DFT results

Experimentally, unstrained CuInS2 (chalcopyrite, I-42d) has a density of 4.75 g/cm³. Experimentally, unstrained CuInS2 (P-4m2) has a = 3.932, c = 5.498 Å (single crystal, single-crystal X-ray diffraction). At the HSE06 hybrid DFT level, CuAu-ordered CuInS2 in P-4m2 (-0.5% biaxial strain in the (001) plane) shows an a-axis lattice constant of 3.929 Å, a lattice parameter c of 5.559 Å, a ρ of 4.693 g/cm^3, an average nearest-neighbor distance ⟨dNN⟩ of 2.374 Å, a shortest Cu nearest-neighbour distance of 2.340 Å and a maximum distance from Cu to its first-shell neighbors of 2.340 Å.

At the GGA-PBEsol level, Ca1 Cd1 Si1 in P4/nmm shows a lowest ω_opt(Γ) (< 0 if imaginary) of 100.2 1/cm, a ρph(300 K) in the ab plane of 40.99 uOhm cm, a phonon contribution to the c-axis resistivity at 300 K of 79.07 uOhm cm, an e-ph coupling constant of 0.208 and a mean free path of electrons at 300 K of 9.801 nm.

According to HSE12s, Ni4 Zn1 Zr1 in F-43m (under 2.5 GPa pressure) (remark: without LO-TO splitting) has a highest-frequency Γ mode without LO–TO splitting of 393 1/cm.

At the HSE06 hybrid DFT level, Al1 As1 Ga2 O7 in Cm shows a calculated direct band gap of 5.154 eV.

According to HSE06 hybrid DFT, Ni2 Zr1 in Fd-3m has a density of states within about 0.2 eV of the Fermi energy of 0.566 states/eV per atom.

At the r2SCAN meta-GGA level, S2 Sc1 Y1 in P4/mmm shows a density of states within about 0.4 eV of the Fermi energy of 0.481 states/eV per atom.

According to GGA-PBEsol, Cu3 Pd1 in R-3m has a density of states within about 0.4 eV of the Fermi energy of 0.388 states/eV per atom.

According to HSE06 hybrid DFT, Hg4SSe2Te in C2/m has an E_form of -0.1 eV per atom.